DFT results

With PBE, we obtain for Sr2CaTi3O9 [Cmmm, #65] a calculated electronic band gap of 2.0 eV.
With SevenNet-0+D3(BJ) (machine-learned potential), we obtain for Bi5SbSe6 [P3m1, #156] (remark: without LO-TO splitting) an ω_max(Γ) of 169 cm⁻¹.
In experiments on unstrained ZrN (Fm-3m), the volume is 11.99 Å³/atom (diffraction). Calculations on ZrN [P63/mmc, #194] (-1% biaxial strain in the (11-20) plane) with PET-MAD-S 1.6 (machine-learned potential) yield a cell volume per atom of 12 Å³/atom.
With PBE, we obtain for WTaRh3Al7 [P312, #149] a calculated electronic band gap of 0.0 eV.
Calculations on NiCu3 [Pmmm, #47] (-1.2% biaxial strain in the (001) plane) with PBE yield a longest Cu–neighbour distance in the first coordination sphere of 2.629 angstrom and a strain perpendicular to the (001) plane of 1.199 %.
Calculations on a free-standing 2D crystal of ZrPtS4 (+1% uniaxial strain in its plane, at right angles to a shortest lattice vector) with PBEsol yield a calculated minimum direct band gap of 1.024 eV.
Calculations on γ-TiH [P42/mmc, #131] with PET-OMAD-S (machine-learned potential) yield a cell volume per atom of 10 Å³/atom.
With PBE, we obtain for KNaVF6 [F-43m] a cell volume per atom of 16 Å³/atom.
With r2SCAN, we obtain for Th2Sn [I4/mcm] (remark: without LO-TO splitting) an ω_max(Γ) of 159 cm⁻¹.
With PBE, we obtain for Ag2BrI [C2/m] a conduction-band effective mass of 0.18 mₑ.
Calculations on TaWCN [Pmm2] with MACE-MPA-0 (machine-learned potential) yield a formation enthalpy of -0.5 eV per atom.
With PBE+SOC, we obtain for a free-standing 2D crystal of NiTa2S4 a calculated electronic band gap of 0.0 eV.